{"compound": "K2CdSiTe4", "space_group": "I-42m", "system": "applied [110]–[001] shear of +1.2%", "method": "r2SCAN", "static permittivity": 9.6}
{"compound": "K2CdSnS4", "space_group": "C2", "system": "+1.6% uniaxial deformation along [010]", "method": "r2SCAN+D3(BJ)-ATM", "static permittivity": 8.5}
{"compound": "CaCdSn3O8", "space_group": "Cm", "system": "lattice fixed to that of SrCaSn3O8", "method": "r2SCAN", "static permittivity": 11.3}
{"compound": "GaAl2N3", "space_group": "Imm2", "method": "r2SCAN", "static permittivity": 8.6}
{"compound": "HfSn2O6", "space_group": "P-31m", "system": "-1.2% uniaxial strain along [0001]", "method": "PBEsol", "static permittivity": 17.3}
{"compound": "RbAlC2O6", "space_group": "R-3", "method": "r2SCAN+D3(BJ)", "static permittivity": 5.7}
{"compound": "MgZn5Te2Se4", "space_group": "Cm", "method": "PBEsol", "remark": "doubtful", "static permittivity": 10.4}
{"compound": "Hf3TiO8", "space_group": "C2/m", "system": "biaxially strained by -0.8% in the (001) plane", "method": "r2SCAN", "static permittivity": 61.0}
{"compound": "zinc-blende BAs", "system": "external pressure of 6 GPa", "method": "AM05", "static permittivity": 9.8}
{"compound": "Ca2CdTe3", "space_group": "P-3m1", "system": "on the lattice of Ca2MgTe3", "method": "PBEsol", "static permittivity": 17.9}
{"compound": "BaY2O4", "space_group": "Fd-3m", "method": "PBEsol", "static permittivity": 15.6}
{"compound": "LiNb3O8", "space_group": "Cm", "system": "external pressure of 8 GPa", "observed": "LiNb3O8 (P21/c) at ambient pressure: static permittivity = 34", "method": "r2SCAN", "static permittivity": 22.6}
{"compound": "α-RbN3", "method": "r2SCAN", "static permittivity": 5.2}
{"compound": "Mg4Se3Te", "space_group": "Cm", "method": "r2SCAN", "static permittivity": 7.0}
{"compound": "CsRbLiRhBr6", "space_group": "P3m1", "system": "biaxially strained by +3% in the (11-20) plane", "method": "PBEsol", "static permittivity": 8.5}
{"compound": "Ag2Al2STeSe2", "space_group": "C2", "system": "biaxially strained by +1% in the (001) plane", "method": "r2SCAN", "static permittivity": 8.8}
{"compound": "CsPbBr3", "space_group": "I4/mcm", "system": "biaxially strained by +0.8% in the (110) plane", "observed": "unstrained CsPbBr3 (Pnma): static permittivity = 20.5 (MHz dielectric measurement)", "method": "r2SCAN", "static permittivity": 24.3}
{"compound": "PNO", "space_group": "I212121", "system": "+0.8% uniaxial deformation along [100]", "method": "PBEsol", "static permittivity": 6.3}
{"compound": "gamma-TeO2", "space_group": "P212121", "system": "applied [010]–[001] shear of +4.5%", "observed": "unstrained TeO2 (P41212): static permittivity = 23.4 (single crystal, 298 K)", "method": "r2SCAN", "static permittivity": 15.5}
{"compound": "CsLi2BiBr6", "space_group": "R-3", "system": "biaxially strained by +0.5% in the (10-10) plane", "method": "PBEsol", "static permittivity": 8.9}
{"compound": "CaMg5P4", "space_group": "P-3m1", "system": "+0.8% biaxial strain in the (0001) plane", "method": "r2SCAN", "static permittivity": 17.6}
{"compound": "CsPH2", "space_group": "Imm2", "method": "PBEsol", "static permittivity": 6.5}
{"compound": "HfZrGe2O8", "space_group": "I-4m2", "system": "biaxially strained by +1.5% in the (100) plane", "method": "r2SCAN", "static permittivity": 15.4}
{"compound": "RbK3Br4F4", "space_group": "Amm2", "method": "r2SCAN", "static permittivity": 7.9}
{"compound": "CsHO", "space_group": "Cmc21", "system": "biaxially strained by +3% in the (001) plane", "method": "r2SCAN+D3(BJ)", "static permittivity": 11.8}
{"compound": "CdPb3SSeTe2", "space_group": "Cm", "method": "PBEsol", "remark": "doubtful", "static permittivity": 56.2}
{"compound": "Na3Sr3AsSb2", "space_group": "P-62m", "system": "external pressure of 6 GPa", "method": "PBEsol", "remark": "doubtful", "static permittivity": 14.6}
{"compound": "CdMg3Te4", "space_group": "Pmm2", "method": "PBEsol", "static permittivity": 8.7}
{"compound": "NaGaO2", "space_group": "I-42d", "system": "-3% (100) biaxial strain, out-of-plane dimension fixed", "method": "PBEsol", "static permittivity": 6.9}
{"compound": "LaLuCu2O2Se2", "space_group": "P4mm", "method": "r2SCAN", "static permittivity": 21.0}
{"compound": "Ca3Al2GaSi2TaO14", "space_group": "C2", "method": "PBEsol", "static permittivity": 20.1}
{"compound": "Mg2Bi2S4IBr", "space_group": "Cm", "method": "PBEsol", "static permittivity": 24.6}